Calculated properties

With PBE+D3(BJ), we obtain for a Cd substitutional on Al (Cd_Al) (site 1 of 4) in ordered AlSe0.75S0.25 [P3m1] (1/16 substitution) (remark: doubtful: the moment doesn't fit the electron count, so bands are partly filled on this k-mesh) a calculated largest gap near E_F of 1.031 eV and a calculated energy gap between occupied and unoccupied states of 0.000 eV. With GGA-PBEsol, we obtain for CdZnSn2O6 [R3] a calculated largest gap near E_F of 1.254 eV and a calculated energy gap between occupied and unoccupied states of 1.254 eV. Calculations on the neutral Al vacancy (V_Al) (site 3 of 3) in ordered Ga0.5Al1.5O3 [R3] (cell size N_atoms = 70) with HSE yield a calculated largest gap near E_F of 4.995 eV, a calculated energy gap between occupied and unoccupied states of 0.370 eV, a M_tot per cell of 3 μ_B and a maximum local spin moment of 0.526 μ_B. Experiment gives Ga0.5Al1.5O3 (alloy, R-3c) a band gap of 7.88 eV (film, XPS energy-loss onset). With PBE+D3(BJ), we obtain for Hf3S5Se [P3m1] a calculated largest gap near E_F of 0.438 eV and a calculated energy gap between occupied and unoccupied states of 0.438 eV. Measurements on Hf3S5Se (alloy, P-3m1) find a band gap of 1.73 eV (300 K, optical absorption edge). With GGA-PBEsol, we obtain for Sb substituting for Se (next to 3 W) in WMoSe4 [P-6m2] (1 in 16) a calculated largest gap near E_F of 0.625 eV and a calculated energy gap between occupied and unoccupied states of 0.000 eV. In the lab, Mo0.5W0.5Se2 (monolayer, P63/mmc) shows an optical gap of 1.65 eV (monolayer, 12 K, photoluminescence). With HSE06@PBE, we obtain for a Zn substitutional on Cd (Zn_Cd) (next to 1 S and 3 Se) in ordered CdS0.5Se0.5 [P3m1] (1/16 substitution) a calculated largest gap near E_F of 1.627 eV and a calculated energy gap between occupied and unoccupied states of 1.627 eV. With HSE, we obtain for a Cu substitutional on Zn (Cu_Zn) in Mg2ZnO3 [P-3m1] (1/9 substitution) (remark: doubtful) a calculated largest gap near E_F of 2.281 eV. Calculations on a S substitutional on O (S_O) (site 4 of 4) in ordered Hf0.5Zr0.5O2 [Pc] (1/16 substitution) with GGA-PBE yield a calculated largest gap near E_F of 3.333 eV and a calculated energy gap between occupied and unoccupied states of 3.333 eV. Calculations on a P substitutional on Si (P_Si) (next to 3 Ge and 1 Si) in ordered Ge0.7Si0.3 [Cm] (1/9 substitution) with GGA-PBE yield a calculated largest gap near E_F of 0.386 eV and a calculated energy gap between occupied and unoccupied states of 0.000 eV. With AM05, we obtain for a neutral P vacancy in Al3PAs2 [P3m1] (24-atom cell) (remark: doubtful: the moment doesn't fit the electron count, so bands are partly filled on this k-mesh) a calculated largest gap near E_F of 0.210 eV and a calculated energy gap between occupied and unoccupied states of 0.000 eV. With PBE0@PBE, we obtain for the neutral S vacancy (V_S) in ordered InSe0.75S0.25 [P3m1] (cell size N_atoms = 32) a calculated largest gap near E_F of 1.338 eV and a calculated energy gap between occupied and unoccupied states of 1.338 eV. With PBE+rVV10L, we obtain for a neutral O vacancy (next to 1 Sc and 3 Zn) in InScZnO4 [R3m] (28-atom cell) a calculated largest gap near E_F of 1.215 eV and a calculated energy gap between occupied and unoccupied states of 1.215 eV. Calculations on GeSi2N4 [Cc] with PBE+D2 yield a calculated largest gap near E_F of 3.235 eV and a calculated energy gap between occupied and unoccupied states of 3.235 eV. Calculations on tetragonal LiBO2 with PBE0@PBE yield a calculated largest gap near E_F of 9.959 eV and a calculated energy gap between occupied and unoccupied states of 9.959 eV. When LiBO2 (P21/c) is measured, the optical gap is 7.56 eV (vacuum-UV transmission cutoff). Calculations on the neutral N vacancy (V_N) (next to 3 Ge) in ordered Ge2.5Si0.5N4 [I-4] (cell size N_atoms = 28) with GGA-PBEsol (remark: doubtful: the moment doesn't fit the electron count, so bands are partly filled on this k-mesh) yield a calculated largest gap near E_F of 0.685 eV and a calculated energy gap between occupied and unoccupied states of 0.000 eV. With PBE+D3, we obtain for SnGe2N4 [P21/m] a calculated largest gap near E_F of 1.263 eV and a calculated energy gap between occupied and unoccupied states of 1.263 eV. Calculations on P substituting for Se in Mg2Zn2S3Se [P3m1] (1 in 4) with HSEsol yield a calculated largest gap near E_F of 2.489 eV and a calculated energy gap between occupied and unoccupied states of 0.000 eV. With HSE06@PBE, we obtain for Ge4SSeTe2 [Pm] a calculated largest gap near E_F of 1.045 eV and a calculated energy gap between occupied and unoccupied states of 1.045 eV. With PBE0, we obtain for macedonite (PbTiO3) a calculated largest gap near E_F of 3.594 eV and a calculated energy gap between occupied and unoccupied states of 3.594 eV. Calculations on β-Sn3N4 [P63/m] with r2SCAN+rVV10 yield a calculated largest gap near E_F of 0.500 eV and a calculated energy gap between occupied and unoccupied states of 0.500 eV. In experiments on Sn3N4 (γ, spinel, Fd-3m), the band gap is 1.55 eV. Calculations on a Ga substitutional on Al (Ga_Al) (site 1 of 2) in In5Al2P7 [Cm] (1/6 substitution) with HSE06@PBE yield a calculated largest gap near E_F of 1.796 eV and a calculated energy gap between occupied and unoccupied states of 1.796 eV. With GGA-PBE, we obtain for a Fe substitutional on Si (Fe_Si) in ordered Ge0.5Si0.5O2 [Cmmm] (1/4 substitution) a calculated largest gap near E_F of 0.498 eV and a calculated energy gap between occupied and unoccupied states of 0.498 eV. With PBE0, we obtain for ordered Ge0.75Si0.25 [P6_3mc] (biaxially strained by -1.6% in the (0001) plane) a calculated largest gap near E_F of 1.490 eV and a calculated energy gap between occupied and unoccupied states of 1.490 eV. With GGA-PBEsol, we obtain for a neutral As-on-P antisite in Al4PAs3 [Pmm2] (32-atom cell) a calculated largest gap near E_F of 1.222 eV and a calculated energy gap between occupied and unoccupied states of 1.222 eV. With GGA-PBE, we obtain for CsSr2AsCl2 [P-6m2] a calculated largest gap near E_F of 0.665 eV and a calculated energy gap between occupied and unoccupied states of 0.665 eV. With HSE06@PBE, we obtain for a neutral Se vacancy (site 4 of 4) in WMo3S4Se4 [Pm] (24-atom cell) a calculated largest gap near E_F of 0.853 eV and a calculated energy gap between occupied and unoccupied states of 0.853 eV. Calculations on LuScSi2O7 [C2] with HSEsol yield a calculated largest gap near E_F of 6.627 eV and a calculated energy gap between occupied and unoccupied states of 6.627 eV. With PBEsol+D3(BJ), we obtain for the neutral Li interstitial (Li_i) in ZnAl2O4 spinel [Fd-3m] (cell size N_atoms = 28) a calculated largest gap near E_F of 4.064 eV and a calculated energy gap between occupied and unoccupied states of 0.000 eV. Calculations on P substituting for Si in 2H-SiC [P63mc] (1 in 18) with GGA-PBEsol yield a calculated largest gap near E_F of 2.154 eV and a calculated energy gap between occupied and unoccupied states of 0.000 eV. Experimentally, undoped SiC (2H, P63mc) has a band gap of 3.3 eV (298 K, indirect, approximate). Calculations on a neutral S vacancy in a sheet of PbS (36-atom cell) with HSEsol yield a calculated largest gap near E_F of 1.108 eV and a calculated energy gap between occupied and unoccupied states of 1.108 eV. With PBE0@PBE, we obtain for a Cd substitutional on Zn (Cd_Zn) in ordered Hg0.5Zn0.5S [P3m1] (1/9 substitution) a calculated largest gap near E_F of 2.288 eV and a calculated energy gap between occupied and unoccupied states of 2.288 eV. With GFN1-xTB (tight binding), we obtain for molybdenite (MoS2) [P6_3/mmc] (remark: doubtful: it relaxed to a cell whose proportions differ from the given one's by over 8%) a calculated largest gap near E_F of 1.073 eV and a calculated energy gap between occupied and unoccupied states of 1.073 eV.